Computed values

SevenNet-0 (machine-learned potential) run on Cu₂Ca₄S₅O (C2/m) finished: formation energy = -1.5 eV per atom
HSE06 run on Hg₇Se₅Te₂ (R3m), constrained to the Cd₇Se₅Te₂ lattice finished: calculated band gap = 0.0 eV
HSE06 run on CoFe3N4 (Pc) finished: calculated band gap = 0.0 eV
HSE06 run on AlCuZr (P6̄2m) finished: frequency of the lowest Γ-point optical mode (negative values denote imaginary frequencies) = 134.3 cm^-1
MACE-MPA-0 (machine-learned potential) run on ZnIr₂Mn (Fm3̄m) (remark: not the ground state) finished: compression modulus = 222 GPa
MACE-MPA-0 (machine-learned potential) run on Hf2V3Mo2 (R-3m) (remark: without LO-TO splitting) finished: highest optical phonon frequency at Γ = 211 cm^-1
PET-OMat-S (machine-learned potential) run on CoIrFe₄Si₂ (P4̄m2) finished: cell volume per atom = 12 A^3/atom
r2SCAN run on β′-CdAg, +2.25% equibiaxial strain in (001) finished: cell volume per atom = 19 A^3/atom [observed: unstrained CdAg (Pm-3m): volume = 18.46 Å³/atom (diffraction)]
SevenNet-l3i5 (machine-learned potential) run on AlVHf₂ (P4/mmm) finished: cell volume per atom = 18 A^3/atom
HSE06 run on AlCuSSe (I2₁2₁2₁), +1% equibiaxial strain in (010) finished: lattice parameter a = 5.396 Å, b lattice parameter = 5.553 Å, length of lattice vector c = 10.87 Å, crystal density = 4.112 g/cm^3, mean nearest-neighbour distance = 2.323 Å, distance from copper to the closest atom in its first coordination shell = 2.343 Å
MS-PBEl run on ordered Cd₀.₆Hg₀.₄S₀.₂Se₀.₈ (R3m), uniaxial strain ε = +2% along [0001] finished: cell volume per atom = 29 A^3/atom
r2SCAN+D3(BJ) run on orthorhombic Sb₂Se₃ (Pnma), shear strain of +1.5% between the [001] and [010] directions finished: hole effective mass mh* harmonically averaged over directions = 0.544 m_0, ΔE vs. the undeformed cell = 0.490 meV atom⁻¹, σ_shear = 0.369 GPa